First-principles data

Ti4Fe2O in C2/m, +1% biaxial strain in the (001) plane | PET-OMAD-S (machine-learned potential) | energy relative to the unstrained structure: 2.080 meV/atom | direction-averaged in-plane stress σ_ip (positive for tension): 2.781 GPa
rock-salt cesium hydride in Fm-3m, no. 225 | MACE-MPA-0 (machine-learned potential) | cell volume per atom: 32 Å³ per atom [experiment: volume = 32.40 Å³/atom (diffraction)]